DFT results

Q: What does rVV10 give for C6H11F6N2P (P21/c, monoclinic)?
A: The calculated minimum vertical band gap is 4.715 eV.

Q: What does HISS give for Re2Nb2S7Te (Pm, monoclinic) (+0.5% axial strain in the [010] direction)?
A: The calculated minimum vertical band gap is 1.656 eV and the orientationally averaged effective hole mass (harmonic average) is 4.612 mₑ.

Q: What does HSE give for AuSr2LiO4 (P4/mmm, tetragonal) (+2% (001) biaxial strain, out-of-plane dimension fixed)?
A: The calculated minimum vertical band gap is 2.954 eV, the orientationally averaged effective hole mass (harmonic average) is 1.390 mₑ, the elastic strain energy is 9.175 meV per atom and the mean in-plane stress (negative in compression) is 5.351 GPa.

In experiments on unstrained HgS (α (cinnabar, hexagonal), P3121), the band gap is 2.0 eV.
Task: estimate the HSE06+D3 result for α-HgS ((11-20) in-plane biaxial strain of +0.75%) (remark: doubtful: two programs disagree under rev-vdW-DF2).
Answer: calculated minimum vertical band gap 2.650 eV

Q: What does HSE06+D3(BJ) give for C4MnNS5 (C2/c, monoclinic)?
A: The calculated minimum vertical band gap is 2.022 eV and the orientationally averaged effective hole mass (harmonic average) is 2.715 mₑ.

Q: What does TM give for RbClF (I4/mmm, tetragonal)?
A: The calculated minimum vertical band gap is 3.247 eV.

Q: What does rMS-RPBEl give for C5H13O3P (P21/c, monoclinic) (2 GPa)?
A: The calculated minimum vertical band gap is 5.847 eV.

Task: estimate the WC result for fergusonite TaLuO4 (C2/c, monoclinic).
Answer: calculated minimum vertical band gap 4.090 eV

Q: What does GGA-PBEsol give for SnMg6O8 (Fm-3m, cubic) ((001) in-plane biaxial strain of +0.75%)?
A: The calculated minimum vertical band gap is 3.686 eV.

Task: estimate the GGA-PBEsol result for Al2Ga4InAs7 (R3m, rhombohedral).
Answer: calculated minimum vertical band gap 0.160 eV

Q: What does HSE give for Pb5S2SeTe2 (C2/m, monoclinic)?
A: The calculated minimum vertical band gap is 0.978 eV.

In the lab, CdS (P63mc) shows a band gap of 2.4 eV (bulk).
Q: What does GW (G0W0@r²SCAN) give for CdS (P3m1, trigonal)?
A: The calculated minimum vertical band gap is 2.014 eV.

Q: What does DFT-LDA give for tetragonal WBaO4 ((100) in-plane biaxial strain of +2%)?
A: The calculated minimum vertical band gap is 4.647 eV.

Q: What does r²SCAN give for Pb3ZnSSe3 (Cm)?
A: The calculated minimum vertical band gap is 1.427 eV.

Experimentally, SnSe2 (P-3m1) has a smallest direct gap of 1.97 eV (CdI2 type, single crystal, 77 K, allowed direct transitions, optical absorption edge).
Task: estimate the r²SCAN+rVV10 result for CdI2-type SnSe2.
Answer: calculated minimum vertical band gap 1.446 eV

Task: estimate the r²SCAN+D3(BJ) result for C3H5N9 (P-1).
Answer: calculated minimum vertical band gap 3.658 eV

As measured, unstrained GaInS3 (P61) has a band gap of 2.73 eV (imaging spectroscopic ellipsometry).
Q: What does HSE give for GaInS3 (P61, hexagonal) ((0001) in-plane biaxial strain of -2%)?
A: The calculated minimum vertical band gap is 3.268 eV, the elastic strain energy is 3.991 meV per atom and the mean in-plane stress (negative in compression) is -1.271 GPa.

As measured, GaP0.6As0.4 (alloy, F-43m) has a smallest direct gap of 2.16 eV (polycrystal, 1e+17 carriers per cm³, 300 K, electroreflectance).
Task: estimate the HSE06@PBE result for Ga5P3As2 (C2) (-2% biaxial strain in the (010) plane).
Answer: calculated minimum vertical band gap 2.218 eV

Q: What does rVV10 give for C6H4ClNO (P21, monoclinic) ((100) in-plane biaxial strain of -2%)?
A: The calculated minimum vertical band gap is 0.535 eV.

Task: estimate the GW (G0W0@PBE) result for ordered Hf0.5Ti0.5O2 (P-4m2, tetragonal) (lattice fixed to that of HfSnO4).
Answer: calculated minimum vertical band gap 3.863 eV

Task: estimate the SCAN0 result for Cu2AlBO4 (I-4).
Answer: calculated minimum vertical band gap 3.282 eV

Q: What does DD-RSH-CAM give for HfBi2SrO6 (R3, rhombohedral)?
A: The calculated minimum vertical band gap is 5.003 eV and the median optical transition energy is 8.406 eV.

Task: estimate the RS-DDH result for CdPb2I6 (P-31m, trigonal).
Answer: calculated minimum vertical band gap 3.544 eV

Q: What does GW (G0W0@PBE) give for SnGe4Si7 (Cm, monoclinic) (remark: doubtful)?
A: The calculated minimum vertical band gap is 0.747 eV.

Q: What does HISS give for Rb3K3H4Br2 (C2, monoclinic)?
A: The calculated minimum vertical band gap is 5.097 eV, the G_VRH is 7.04 GPa, the VRH Young's modulus is 17.86 GPa, the Poisson's ratio from the Hill-averaged bulk and shear moduli is 0.268, the vL (polycrystal) is 3.008 km/s and the polycrystalline transverse sound velocity is 1.694 km/s.

As measured, Ga2O3 (β, C2/m) has a smallest direct gap of 4.9 eV (ARPES).
Q: What does HSE give for CaIrO3-type Ga2O3 (Cmcm, orthorhombic)?
A: The calculated minimum vertical band gap is 3.307 eV.

Q: What does HSE give for AlGa2P2As (Pmm2, orthorhombic)?
A: The calculated minimum vertical band gap is 2.152 eV.

Task: estimate the TASK result for stannite Cu2HgSiTe4 (I-42m) (+2% uniaxial strain along [100], other dimensions held).
Answer: calculated minimum vertical band gap 0.529 eV

When BiSeI (Pnma) is measured, the smallest direct gap is 1.39 eV (film, room-temperature photoluminescence peak).
Q: What does r²SCAN+D3(BJ) give for BiSeI (P21/m) (-0.5% biaxial strain in the (100) plane)?
A: The calculated minimum vertical band gap is 1.821 eV.

As measured, CdKCO3F (P-6m2) has an optical gap of 5.46 eV (powder, UV-vis diffuse reflectance).
Q: What does DFT-LDA give for CdKCO3F (P-6m2, hexagonal)?
A: The calculated minimum vertical band gap is 1.836 eV.

Q: What does MGGAC give for C5H8N4O4 (Cc, monoclinic)?
A: The calculated minimum vertical band gap is 4.298 eV.

Experiment gives unstrained Ti2Ca3O7 (Cmc21) a band gap of 3.94 eV (single crystal, 300 K, optical absorption).
Task: estimate the HSE result for Ti2Ca3O7 (Cmc21, orthorhombic) ((001) in-plane biaxial strain of +1.5%).
Answer: calculated minimum vertical band gap 3.956 eV